DFT results

Cr2GaC (chromium gallium carbide) in P63/mmc | PBEsol | local spin moment on Cr: 0.26 μB
Ba3Cr2O8 in R-3m | revPBE | local spin moment on Cr: 0.73 μB
YCrO4 in I41/amd | r²SCAN | local spin moment on Cr: 0.81 μB
Cr2O3 in R-3c | BEEF-vdW | local spin moment on Cr: 2.33 μB; vs experimental value: ordered moment = 2.76 μB (corundum, for Cr, extrapolated to 0 K)
perovskite samarium orthochromite | HSE06+D3 (remark: 4f moments left out) | local spin moment on Cr: 2.38 μB
α-elemental chromium | optB86b-vdW | local spin moment on Cr: 0.80 μB; vs experimental value: ordered moment = 0.59 μB (bcc, spin-density-wave antiferromagnet, for Cr)
CrF3 in R-3c | PBEsol | local spin moment on Cr: 2.28 μB; vs experimental value: ordered moment = 3 μB (for Cr, 4.2 K)
Cr23C6 in Fm-3m | B3LYP | local spin moment on Cr: 3.49 μB